First-principles data

PBE predicts that Mg3ZnO4 in Pm-3m (+1.2% shear strain between [001] and [110]) (remark: without LO-TO splitting) has a maximum zone-center phonon frequency (no LO-TO splitting) of 506 1/cm. r²SCAN gives Mo₂P₄TaW in No. 25 a density of states N(E) averaged over approximately EF ± 0.4 eV of 0.418 states/eV per atom. PBE+D3(BJ) gives W3MoS8 in Imm2 (-2% uniaxial strain along [100]) a volume per atom of 17.1 Å³ per atom. PBEsol predicts that rock salt CZr in No. 225 has a density of states N(E) averaged over approximately EF ± 0.2 eV of 0.154 states/eV per atom, an average electron speed at the Fermi level of 5.583 10⁵ m/s, a Hill shear modulus of 171.0 GPa, a Hill Young's modulus EH of 413.4 GPa, a C11 of 499.2 GPa and a C12 of 105.2 GPa. In the lab, it shows a shear modulus of 168 GPa (average shear modulus), a Young's modulus of 402 GPa (before irradiation), a C11 of 472 GPa (rock salt, single crystal) and a C12 of 98.7 GPa (single crystal, 298 K, carbon-deficient, ZrC0.89 to ZrC0.94). LDA gives ordered GeS₀.₅Se₀.₅ in No. 31 (under biaxial strain of +2.4% in the (010) plane) (remark: doubtful) a hole effective mass (harmonic mean over directions) of 1.247 mₑ. PET-OMat-S (machine-learned potential) predicts that Ruddlesden-Popper Ba₂O₄Sn (remark: without LO-TO splitting) has a maximum zone-center phonon frequency (no LO-TO splitting) of 556 1/cm. r2SCAN+D3(BJ) gives a nanosheet of InS a computed lowest direct band-gap energy E_dir of 2.479 eV. PBE predicts that cubic O₃SrTi in No. 221 (starting symmetry: Pmmm) has a formation enthalpy of -3.14 eV/atom. In experiments on O3SrTi (Pm-3m), the formation enthalpy is -1672.4 kJ/mol (298 K). PBEsol gives InN₄ScY₂ in No. 10 a hole effective mass (harmonic mean over directions) of 0.396 mₑ, a Hill shear modulus of 110.6 GPa, a Hill Young's modulus EH of 275.2 GPa, a Poisson's ratio (Voigt–Reuss–Hill average) of 0.245 and a vL (polycrystal) of 7.240 km/s. rev-vdW-DF2 predicts that ordered Si₀.₅Ge₀.₅C in No. 187 (under biaxial strain of -0.75% in the (101̄0) plane) has a volume per atom of 14.9 Å³ per atom. SevenNet-l3i5+D3(BJ) (machine-learned potential) predicts that Al4TeSeS2 in P3m1 (+1.5% biaxial strain in the (0001) plane) has a volume per atom of 25.3 Å³ per atom. MACE-MPA-0 (machine-learned potential) gives Ba₃NbO₇Rh in No. 107 (under biaxial strain of -1.2% in the (100) plane) a volume per atom of 15.4 Å³ per atom. PBE0 predicts that Br₃Cs₂F₃Pt in No. 42 has a computed lowest direct band-gap energy E_dir of 3.697 eV. PBE+D3(BJ) gives MgS₂Te₂Zn₃ in No. 156 (remark: without LO-TO splitting) a maximum zone-center phonon frequency (no LO-TO splitting) of 354 1/cm. PBE predicts that rock-salt TiC in Fm-3m (remark: without LO-TO splitting) has a maximum zone-center phonon frequency (no LO-TO splitting) of 513 1/cm. SevenNet-l3i5 (machine-learned potential) predicts that ordered Al₀.₅Ga₁.₅O₃ in No. 146 has a volume per atom of 9.7 Å³ per atom. GW (G0W0@LDA) predicts that ordered Sn₀.₅Si₀.₅O₂ in No. 65 (-0.5% [100] uniaxial strain) has a computed lowest direct band-gap energy E_dir of 3.891 eV. optB88-vdW gives Ge₂O₆TiZr in No. 160 (+2.4% [0001] uniaxial strain) an energy difference ΔE with respect to the unstrained lattice of 2.653 meV/atom and a σ_uniaxial (tensile > 0) of 2.631 GPa. rigid-ion Morse (force field) predicts that beta-quartz O₂Si (under biaxial strain of -1.2% in the (101̄0) plane) has an energy difference ΔE with respect to the unstrained lattice of 2.689 meV/atom and a ⟨σ∥⟩ (tension positive) of -2.605 GPa. PBE predicts that ordered Ga₀.₅Al₀.₅Sb in No. 160 (under biaxial strain of +1.5% in the (0001) plane) (remark: without LO-TO splitting) has a maximum zone-center phonon frequency (no LO-TO splitting) of 304 1/cm. WC predicts that L12 Fe₃Ge has a volume per atom of 11.7 Å³ per atom. Experimentally, Fe3Ge (P63/mmc) has a volume of 12.21 Å³/atom (diffraction). PBEsol predicts that hcp Ru in P63/mmc (at 4 GPa) has a cell parameter a of 2.679 angstrom, a c-axis lattice parameter of 4.236 angstrom, a mass per unit volume of 12.75 g/cm^3, an average nearest-neighbor distance ⟨dNN⟩ of 2.623 angstrom, a minimum distance from Ru to its nearest neighbors of 2.623 angstrom and a longest Ru bond length in the first coordination shell of 2.679 angstrom. As measured, Ru (P63/mmc) at ambient pressure has a density of 12.2 g/cm³ (at STP). As measured, Ru (hcp, P63/mmc) at ambient pressure has a = 2.699, c = 4.273 Å. PBEsol gives CaMo₆S₈ in No. 148 (-0.8% [0001] uniaxial strain) a cell parameter a of 9.079 angstrom, a c-axis lattice parameter of 11.20 angstrom, a mass per unit volume of 5.435 g/cm^3, an average nearest-neighbor distance ⟨dNN⟩ of 2.415 angstrom, a minimum distance from Mo to its nearest neighbors of 2.379 angstrom and a longest Mo bond length in the first coordination shell of 2.743 angstrom. As measured, unstrained CaMo6S8 (rhombohedral, R-3) has a = 9.19, c = 11.29 Å (hexagonal axes). PBE predicts that Na₄O₄Sn in No. 2 has a longest O bond length in the first coordination shell of 2.008 angstrom.